Computed values

We ran r2SCAN on the (111) surface of Fe (Fm-3m) (11.8 Å film) (remark: doubtful) and found that its electronic density of states near the Fermi level (within about 0.2 eV) is 1.938 states/eV per atom. When the (100) surface of ordered Mg0.5Zn0.5O (No. 31) (8.2 Å slab) is calculated with PBEsol, the nearest-neighbor distance averaged over all atoms is 1.923 Å, the z_max − z_min of the slab's atomic positions is 6.554 Å and the shortest interatomic distance is 1.868 Å. We ran PBE on LaIn3 (No. 221) and found that its lattice parameter along the a axis is 4.801 Å. When it is measured, a = 4.739 Å. We ran PBEsol on a neutral Te-on-Pt antisite in PtTe2 (P-3m1) (27-atom cell) and found that its electronic density of states near the Fermi level (within about 0.4 eV) is 0.430 states/eV per atom. When the (001) surface of ZrTiSiGe (P21/m) (13.6 Å film) is calculated with PBE, the work function is 2.82 eV. When a neutral Te-on-Bi antisite in a sheet of BiSbTe3 (20-atom cell) is calculated with LDA (remark: doubtful), the total spin magnetic moment of the cell is 0.012 μ_B and the highest spin magnetic moment among all atomic sites is 0.002 μ_B. We ran RPBE on Ta6Mo (No. 12) and found that its electronic density of states near the Fermi level (within about 0.2 eV) is 1.077 states/eV per atom. When ordered Ge0.5Si0.5O2 (No. 31) is calculated with PBE0@PBE, the calculated bandgap is 5.62 eV.